{"compound": "ordered Ga₀.₇₅Al₀.₂₅N", "space_group": "Cm", "lab value": "Ga0.75Al0.25N (alloy, P63mc): band gap 3.95 eV (film, 106 nm, 300 K, spectroscopic ellipsometry)", "method": "PBE0@PBE", "theoretical minimum direct energy gap [eV]": 4.367}
{"compound": "Rb2Te5", "space_group": "C2/m", "system": "(001) surface, 10.2 Å film", "method": "vdW-DF2", "theoretical minimum direct energy gap [eV]": 0.635}
{"compound": "CaCl2", "space_group": "P42/mnm", "system": "(101) surface, 13.9 Å film", "lab value": "bulk CaCl2 (Pnnm): band gap 10.5 eV (single crystal, XPS and quantum yield)", "method": "HSE06", "theoretical minimum direct energy gap [eV]": 6.361}
{"compound": "alpha-lithium magnesium nitride", "space_group": "F4̄3m", "system": "(110) facet, t_film = 7.0 Å", "lab value": "bulk LiMgN (alloy, Fm-3m): band gap 3.2 eV (photoacoustic spectroscopy)", "method": "evGW0@r2SCAN", "theoretical minimum direct energy gap [eV]": 3.196}
{"compound": "KCuH2", "space_group": "C2/m", "system": "(110) surface, 16.6 Å film", "method": "HISS", "theoretical minimum direct energy gap [eV]": 3.093}
{"compound": "Cd₄HgS₄Se", "space_group": "Cm", "system": "(010) facet, t_film = 8.3 Å", "method": "HSE06", "theoretical minimum direct energy gap [eV]": 2.284}
{"compound": "FrNaH2", "space_group": "P4/nmm", "system": "(100) surface, 4.5 Å film", "method": "HISS", "theoretical minimum direct energy gap [eV]": 3.977}
{"compound": "TlCdBr₃", "space_group": "Pnma", "system": "(010) facet, t_film = 6.1 Å", "method": "r2SCAN", "theoretical minimum direct energy gap [eV]": 3.934}
{"compound": "CoAlCl₆", "space_group": "C2", "method": "LDA+U", "theoretical minimum direct energy gap [eV]": 1.981}
{"compound": "SbS₂", "space_group": "C2/m", "system": "two-dimensional (2D) nanosheet, number of layers: 1", "method": "HSE06+D3", "theoretical minimum direct energy gap [eV]": 2.362}
{"compound": "RbBS₂", "space_group": "R3̄c", "method": "MS1", "theoretical minimum direct energy gap [eV]": 3.309}
{"compound": "Ag₂SiTe₃", "space_group": "Imm2", "system": "(010) facet, t_film = 6.5 Å", "method": "HSE06", "theoretical minimum direct energy gap [eV]": 0.306}
{"compound": "CdSeO4", "space_group": "Pmn21", "system": "(100) surface, 6.6 Å film", "method": "r2SCAN", "theoretical minimum direct energy gap [eV]": 3.296}
{"compound": "CaPb₂Te₃", "system": "(010)-oriented film, approximately 10 Å thick, with Sr on the outermost Ca sites", "method": "HISS", "theoretical minimum direct energy gap [eV]": 1.982}
{"compound": "Pb₄S₂SeTe", "space_group": "R3̄m", "method": "AM05", "theoretical minimum direct energy gap [eV]": 0.550}
{"compound": "Sc₂S₃ (scandium(III) sulfide)", "space_group": "P3̄m1", "system": "two-dimensional (2D) nanosheet, layer count 2", "lab value": "bulk Sc2S3 (Fddd): band gap 2.8 eV", "method": "HSE06+D3", "theoretical minimum direct energy gap [eV]": 3.396, "directionally averaged hole effective mass (harmonic mean) [m_0]": 1.051}